* Ti2Ta2Ru5Ni (space group No. 99): GGA-PBEsol formation energy -0.40 eV/atom
* CoCuAl2 (space group P4/mmm), -3% uniaxial strain along [001]: GGA-PBE magnetic moment 0.12 μB/atom
* GeSi2O6 (space group No. 21), at 3 GPa: PET-MAD-S 1.6 (machine-learned potential) volume 14.2 Å³/atom
* ordered HfSe0.25S1.75, isolated sheet: HSE06@PBE computed smallest direct gap 1.899 eV
* Li2HgGeO4 (space group C2221), +3% uniaxial strain along [010]: GGA-PBEsol computed smallest direct gap 1.465 eV
* PtSiCSn (space group No. 156), at 9 GPa: rev-vdW-DF2 density of states within about 0.2 eV of the Fermi level 0.305 states/eV per atom
* AgO4I (space group No. 121): vdW-DF-C09 volume 15.3 Å³/atom [experiment: AgO4I (I41/a): volume 14.51 Å³/atom (diffraction)]
* GeF2 (space group No. 19): LDA volume 14.1 Å³/atom [experiment: volume 16.73 Å³/atom (diffraction)]
* TeSe3 (space group No. 123), +0.8% uniaxial strain along [001]: GGA-PBEsol lowest optical phonon at the zone centre (negative if imaginary) 58.69 cm⁻¹
* Sr2CdGaBi4 (space group No. 119): GGA-PBE formation energy -0.44 eV/atom
* In4GaP3Sb2 (space group R3m): PET-MAD-S 1.6 (machine-learned potential) volume 28.1 Å³/atom
* ordered Si1.5Sn0.5C (space group No. 119), at 10 GPa: GGA-PBE density of states within about 0.2 eV of the Fermi level 0.274 states/eV per atom
* ZrTiN2 (space group P4/mmm): SevenNet-0 (machine-learned potential) volume 11.1 Å³/atom
* CsNbWO6 (space group No. 74): LDA hole mass (harmonic mean over directions) 1.548 m_e
* Ce2YScO6 (space group No. 156): GGA-PBEsol volume 13.5 Å³/atom
* Zn4GeSiO8 (space group No. 82), +1% uniaxial strain along [110]: r²SCAN volume 11.7 Å³/atom
* PtFe3 (space group No. 123): revPBE magnetic moment 2.17 μB/atom [experiment: PtFe3 (Cu3Au type, Pm-3m): saturation moment per atom 2.24 μB (0 K, ordered state)]
* ordered InP0.6As0.4 (space group No. 8), +1.2% uniaxial strain along [010]: r²SCAN computed smallest direct gap 0.582 eV [experiment: InP0.6As0.4 (alloy, F-43m): band gap 0.93 eV (film, 4 K, photoluminescence)]
* FeNbTe2Se2 (space group No. 187): rVV10 formation energy -0.22 eV/atom
* ZnCu3O4 (space group I4mm), on the lattice of ZnSn3O4: LDA density of states within about 0.2 eV of the Fermi level 0.373 states/eV per atom
* CoPdGe2 (space group No. 4): PET-OMat-S (machine-learned potential) shear modulus (Hill average) 32.79 GPa, Young's modulus (Hill average) 89.17 GPa
* Mn3Co3Si2 (space group No. 115): PET-OMat-S (machine-learned potential) (remark: without LO-TO splitting) highest zone-center phonon 349 cm-1
* ordered V5Sn1.5Si1.5 (space group No. 189): r²SCAN volume 15.0 Å³/atom
* fcc Pt: GGA-PBEsol bulk modulus 292 GPa [experiment: bulk modulus 278 GPa (compressibility)]